{"compound": "tetragonal K₂ZnV₂O₇", "space_group": "P4₂/mnm", "method": "r2SCAN+rVV10", "mean atomic volume [Å³/atom]": 16.1}
{"compound": "rhombohedral NF₃", "space_group": "R3c", "method": "r2SCAN+rVV10", "mean atomic volume [Å³/atom]": 13.7}
{"compound": "hexagonal BN", "space_group": "P6₃/mmc", "method": "r²SCAN", "mean atomic volume [Å³/atom]": 9.4, "experiment": "volume = 9.04 Å³/atom (diffraction)"}
{"compound": "In5Te6", "space_group": "R-3m", "method": "r2SCAN+rVV10", "mean atomic volume [Å³/atom]": 30.5}
{"compound": "orthorhombic Al₂GeSe", "space_group": "Pmc2₁", "method": "r2SCAN+rVV10", "mean atomic volume [Å³/atom]": 23.5}
{"compound": "hexagonal Pt₄InBi₃", "space_group": "P6̄m2", "method": "r²SCAN", "mean atomic volume [Å³/atom]": 22.3}
{"compound": "monoclinic Cd₂SiTe₂Se₂", "space_group": "C2", "method": "r2SCAN+rVV10", "mean atomic volume [Å³/atom]": 29.1}
{"compound": "AlN", "space_group": "P3m1", "system": "no spin", "method": "r²SCAN", "mean atomic volume [Å³/atom]": 10.3, "experiment": "AlN (P63mc): volume = 10.43 Å³/atom (diffraction)"}
{"compound": "trigonal CsAgIn₂Te₄", "space_group": "P3₁21", "method": "r²SCAN", "mean atomic volume [Å³/atom]": 37.6}
{"compound": "monoclinic Al₂O₃", "space_group": "Cm", "method": "HSE", "mean atomic volume [Å³/atom]": 9.9, "experiment": "Al2O3 (R-3c): volume = 8.50 Å³/atom (diffraction)"}
{"compound": "tetragonal PdPtZn₂", "space_group": "P4/mmm", "method": "r²SCAN", "mean atomic volume [Å³/atom]": 14.0}
{"compound": "rhombohedral TlBiO₂", "space_group": "R3m", "method": "rev-vdW-DF2", "mean atomic volume [Å³/atom]": 18.4}
{"compound": "monoclinic CsTi₂SbO₆", "space_group": "P2₁/m", "method": "r²SCAN", "mean atomic volume [Å³/atom]": 19.1}
{"compound": "hexagonal La₆YCd", "space_group": "P6̄2c", "method": "r²SCAN", "mean atomic volume [Å³/atom]": 34.4}
{"compound": "tetragonal Ti₂Fe₄GaAs", "space_group": "P4/mmm", "method": "r²SCAN", "mean atomic volume [Å³/atom]": 11.8}
{"compound": "monoclinic ZnSe₂O₅", "space_group": "C2/c", "method": "r2SCAN+D4", "mean atomic volume [Å³/atom]": 13.1}
{"compound": "AgCuZnAlSe4", "space_group": "P3m1", "method": "r2SCAN+rVV10", "mean atomic volume [Å³/atom]": 22.9}
{"compound": "orthorhombic Ta₂WSi₆", "space_group": "C222", "method": "r²SCAN", "mean atomic volume [Å³/atom]": 14.0}
{"compound": "tetragonal CsAu₂Zn₂", "space_group": "I4/mmm", "method": "r²SCAN", "mean atomic volume [Å³/atom]": 27.9}
{"compound": "rhombohedral GeSe", "space_group": "R3̄m", "method": "r2SCAN+D4", "mean atomic volume [Å³/atom]": 24.0, "experiment": "GeSe (Pnma): volume = 22.91 Å³/atom (diffraction)"}
{"compound": "tetragonal MgGaAlO₄", "space_group": "P4₁22", "method": "r²SCAN", "mean atomic volume [Å³/atom]": 9.9}
{"compound": "hexagonal Hf₄TiSnC₄", "space_group": "P6₃mc", "method": "r²SCAN", "mean atomic volume [Å³/atom]": 14.0}
{"compound": "tetragonal Mg₃₀FeVO₃₂", "space_group": "P4/mmm", "method": "r2SCAN+U", "mean atomic volume [Å³/atom]": 9.4}
{"compound": "Ca3InO4", "space_group": "Fm-3m", "method": "r²SCAN", "mean atomic volume [Å³/atom]": 14.1}
{"compound": "KBaHgSbO6", "space_group": "I-4m2", "method": "r2SCAN+rVV10", "mean atomic volume [Å³/atom]": 14.3}
{"compound": "GaTeCl", "space_group": "Pbca", "method": "HSE06+D3", "mean atomic volume [Å³/atom]": 28.3, "experiment": "GaTeCl (Pnnm): volume = 28.80 Å³/atom (diffraction)"}
{"compound": "Be3GeP2S2", "space_group": "P-4m2", "method": "r²SCAN", "mean atomic volume [Å³/atom]": 16.0}
{"compound": "tetragonal MgVSiO₄", "space_group": "P4₁22", "method": "r2SCAN+U", "mean atomic volume [Å³/atom]": 9.7}
{"compound": "rhombohedral SiI₂", "space_group": "R3̄m", "method": "r2SCAN+D4", "mean atomic volume [Å³/atom]": 34.9}
{"compound": "orthorhombic BaGa₂Si₄", "space_group": "Cmc2₁", "method": "r²SCAN", "mean atomic volume [Å³/atom]": 21.4}
{"compound": "rhombohedral Ag₇HgZrNb₇O₂₄", "space_group": "R3", "method": "r2SCANh", "mean atomic volume [Å³/atom]": 12.3}
{"compound": "WOF4", "space_group": "I4", "method": "r2SCAN+rVV10", "mean atomic volume [Å³/atom]": 13.2, "experiment": "WOF4 (C2/m): volume = 14.86 Å³/atom (diffraction)"}